Calculated properties

GW (G0W0 from PBE) gives ordered Mg₀.₅Zn₀.₅O (space group P4/mmm, tetragonal) a computed electronic band gap of 3.36 eV. As measured, Mg0.5Zn0.5O (alloy, P63mc) has a band gap of 4.5 eV (film).
DFT (r2SCAN) gives a freestanding sheet of TiZr₂S₆ (uniaxially strained in-plane by +1.2%, normal to a shortest lattice vector) a computed electronic band gap of 0.90 eV.
WC predicts that LiInPb₂O₆ (space group Pmm2, orthorhombic) has a computed electronic band gap of 0.00 eV.
PBE0@PBE gives antifluorite Mg₂C a computed electronic band gap of 2.04 eV.
hybrid DFT (HSE06) gives baddeleyite-type HfO₂ a computed electronic band gap of 5.69 eV. In experiments on it, the band gap is 5.9 eV.
DFT-PBE predicts that MnTiAsP (space group P3m1, trigonal) has a computed electronic band gap of 0.00 eV.
MS2 gives Fe₂PtNi₅ (space group Pmmm, orthorhombic) (-3% equibiaxial strain in (001)) a computed electronic band gap of 0.00 eV.
GW (G0W0 from PBE) predicts that ordered Sn₀.₁₂₅Si₀.₈₇₅ (space group P-43m, cubic) (+0.5% equibiaxial strain in (001)) has a computed electronic band gap of 0.60 eV.
hybrid DFT (HSE06) gives Mg3FeF8 (space group Cmmm) (+5.4% shear strain between [010] and [100]) a computed electronic band gap of 4.39 eV.
WC predicts that Re₃Mn₃In₂C₂ (space group P4mm, tetragonal) (remark: not the ground state) has a computed electronic band gap of 0.00 eV.
HSEsol gives ScGaO₃ (space group Cm, monoclinic) (constrained to the InGaO₃ lattice) a computed electronic band gap of 4.16 eV.
DFT (LDA) gives CoRuGeSi (space group P4mm, tetragonal) a computed electronic band gap of 0.00 eV.
HSE06@PBE predicts that LiLaSn₂O₆ (space group I-42m, tetragonal) has a computed electronic band gap of 3.44 eV.
DFT (LDA) gives BiGa₂N₃ (space group P3m1, trigonal) (constrained to the InGa₂N₃ lattice) a computed electronic band gap of 0.00 eV.
DFT-PBEsol gives AuSb₃ (space group P4/mmm, tetragonal) a computed electronic band gap of 0.00 eV.
r2SCANh predicts that GeSi2 (space group P3m1) has a computed electronic band gap of 1.22 eV.